Simulation summary

Task: estimate the r2SCAN result for AlB2-type TiB$_{2}$ (P6/mmm, no. 191).
Answer: V/N 8.5 Å³ per atom
As measured, it has a volume of 8.55 Å³/atom (diffraction).

Task: estimate the PBEsol result for Mg2FeBr6 (Fm-3m) (remark: doubtful).
Answer: V/N 24.1 Å³ per atom

Q: What does PBE give for hexagonal intermetallic PdCu$_{2}$Sn (P-6m2, no. 187)?
A: The V/N is 17.4 Å³ per atom.

Task: estimate the PBEsol result for hexagonal TaGe (tantalum germanide) (P6$_{3}$/mmc, no. 194).
Answer: V/N 21.4 Å³ per atom

Q: What does Stillinger-Weber (force field) give for zinc-blende ZnS (F-43m, no. 216) (at p = 12 GPa)?
A: The V/N is 18.2 Å³ per atom.
Experimentally, ZnS (F-43m) at ambient pressure has a volume of 19.78 Å³/atom (diffraction).

Q: What does PET-OMAD-S (machine-learned potential) give for cubic RbMgF$_{3}$?
A: The V/N is 13.4 Å³ per atom.

Q: What does PBE give for AlAs (aluminum arsenide) (+0.75% (110) biaxial strain)?
A: The V/N is 23.8 Å³ per atom.
In experiments on unstrained AlAs (F-43m), the volume is 22.67 Å³/atom (diffraction).

Q: What does r2SCAN give for body-centered cubic Li (-1.5% (001) biaxial strain)?
A: The V/N is 20.9 Å³ per atom.
Experiment gives unstrained Li (Im-3m) a volume of 21.61 Å³/atom (293 K, diffraction).